formula, symmetry, case, expt., method, remark, result
Ti2V2C3, C2/m, -, -, DFT-LDA, doubtful: it includes the strain energy of another functional's geometry, formation energy -0.79 eV per atom
trigonal BaSi₂, #164, -, "a = 4.061, c = 5.293 Å (polycrystal, powder XRD), density 4.26 g/cm³ (high-pressure form, EuGe2 type)", r2SCAN meta-GGA, -, lattice constant a 4.054 Å; lattice constant c 5.378 Å; density 4.198 g/cm³; mean distance to the nearest neighbour 2.731 Å; shortest distance between two atoms 2.440 Å
CdSiPAs, #9, -, -, r2SCAN meta-GGA, -, electron effective mass 0.35 electron masses
trirutile MgTa₂O₆, -, "Cu_Mg defect, 1-in-4 replacement", -, DFT (PBEsol), -, substitution energy 5.35 eV
ZrNi₄Ga, #216, "neutral V_Zr defect, 24-atom simulation cell", -, DFT (PBEsol), -, density of states within about 0.4 eV of the Fermi level 0.802 states/eV per atom
NaN₃ (10-10) surface, #166, 8.4 Å thick, -, DFT (PBEsol), -, ionization energy 4.10 eV
α-SrSiO₃, #15, "Cu_Si defect (site 2 of 2), 1-in-6 replacement", -, HSE06 hybrid DFT, -, lattice constant a 12.54 Å; lattice constant b 7.230 Å; lattice constant c 10.87 Å; mean distance from the doped site to its 4 nearest neighbours 1.828 Å; change in volume per atom 1.725 %
TiV (0 0 1) surface, #129, 19.3 Å thick, -, HISS, -, density of states within about 0.2 eV of the Fermi level 1.053 states/eV per atom
Sr2Ru2As2N, C2/m, "Sb substituting for As, 1 in 8", -, rev-vdW-DF2, -, density of states within about 0.4 eV of the Fermi level 0.507 states/eV per atom
Sr2PdNi3As4, P-4m2, -, -, BEEF-vdW, -, density of states within about 0.4 eV of the Fermi level 0.592 states/eV per atom
BiGaO₃ (0 0 1) surface, #62, 10.8 Å thick, -, r2SCAN meta-GGA, "doubtful: the cells may differ in a second way, such as a distortion that only some of them made, so their differences needn't come from the stated change", surface energy 0.53 J/m²
Au₃Zn, #187, -, -, r2SCAN meta-GGA, -, density of states within about 0.2 eV of the Fermi level 0.295 states/eV per atom; mean Fermi velocity 10.04 10⁵ m/s
La3Bi2Te, Immm, "(010) surface, 9.8 Å film", -, HSE06 hybrid DFT, -, theoretical band gap 0.00 eV
Sc₂ZrAlC, #123, "B_C defect, 1-in-6 replacement", -, DFT (PBEsol), -, density of states within about 0.4 eV of the Fermi level 0.397 states/eV per atom
Zr2Ta4C5Si, Pm, "Nb substituting for Ta (6-fold site), 1 in 8", -, r2SCAN meta-GGA, -, lattice constant a 5.628 Å; lattice constant b 3.213 Å; lattice constant c 8.639 Å; mean distance from the doped site to its 6 nearest neighbours 2.307 Å; change in volume per atom 0.173 %
NbRh, #10, -, NbRh (P4/mmm): volume 15.38 Å³/atom (diffraction), DFT (PBEsol), -, volume 15.4 Å³ per atom
paramontroseite VO2, Pnma, -, VO2 (P21/c): formation enthalpy -715.5 kJ/mol (298 K), DFT-LDA, doubtful: it includes the strain energy of another functional's geometry, formation energy -2.76 eV per atom
CrS₂, #160, "2D sheet, 1 layer thick", -, HSE06+D3, -, theoretical band gap 1.50 eV
Sr₃Bi₂, #148, "Te_Bi defect, doped with 8.33% tellurium", -, r2SCAN meta-GGA, -, lattice constant a 9.904 Å; lattice constant c 21.24 Å; mean distance from the doped site to its 8 nearest neighbours 3.549 Å; change in volume per atom -0.922 %
HfZrNb₂S₈, #12, "neutral V_S defect (site 4 of 4), 24-atom supercell, elemental reference states", -, HSE06+D3(BJ), doubtful: it includes the strain energy of another functional's geometry, formation energy 4.41 eV
CsKSeF₆, #149, -, -, HSE06 hybrid DFT, -, theoretical widest gap near the Fermi level 5.847 eV; theoretical gap between filled and empty levels 5.847 eV
Mg₆CuZn (1 0 0) surface, #139, 8.8 Å thick, -, HISS, doubtful: it includes the strain energy of another functional's geometry, surface energy 0.80 J/m²
TiIrAl₅, #123, "Ru_Ir defect, 1-in-4 replacement", -, r2SCAN meta-GGA, -, substitution energy 0.72 eV
HfTi3Cr3N7, R3m, "Pb substituting for Ti (site 1 of 3), 11.1% Pb", -, PBEsol+DMFT, -, largest lasting moment of a d shell in the paramagnet 2.570 μB; largest instantaneous moment of a d shell 2.886 μB